Calculated properties

formula & space group & case & method & remark & average volume per atom [Å³/atom] & experiment \\
\hline
AgCNO & No. 58 & - & PBEsol & - & 15 & - \\
SnBr$_{2}$ & No. 62 & -3% uniaxial strain parallel to [001] & LDA & - & 29 & - \\
CGa$_{4}$Cl$_{6}$O & No. 160 & - & rev-vdW-DF2 & - & 25 & - \\
Mg2CdS2Te & Cmc21 & +4.5% biaxial strain in the (001) plane & PET-OMAD-S+D3(BJ) (machine-learned potential) & - & 26 & - \\
NiAgS$_{2}$ & No. 194 & +2.25% isotropic strain within the (0001) plane & PET-OMat-S (machine-learned potential) & - & 18 & - \\
chalcopyrite-type ZnGeP$_{2}$ & - & - & PBEsol & - & 20 & volume = 20.05 Å³/atom (diffraction) \\
SrCaLu4O8 & Amm2 & - & SevenNet-l3i5 (machine-learned potential) & - & 14 & - \\
BiAuNi$_{2}$ & No. 216 & - & r2SCAN & - & 16 & - \\
Ge2SnSiO8 & Imm2 & - & r2SCAN & - & 10 & - \\
PtWSe$_{2}$Te$_{2}$ & No. 164 & - & rVV10 & - & 25 & - \\
V3Pd7 & C2/m & no spin & PBEsol & - & 14 & - \\
ScCs$_{3}$F$_{6}$ & No. 225 & - & PBEsol & - & 22 & - \\
CdCu$_{2}$SiTe$_{4}$ & No. 39 & - & HSE06 & - & 28 & - \\
MoW$_{3}$Ge$_{2}$Si$_{6}$ & No. 6 & - & r2SCAN & - & 14 & - \\
Ca$_{2}$LiNaBr$_{6}$ & No. 146 & - & r2SCAN & - & 29 & - \\
PbCoLa & No. 129 & - & r2SCAN & doubtful & 26 & - \\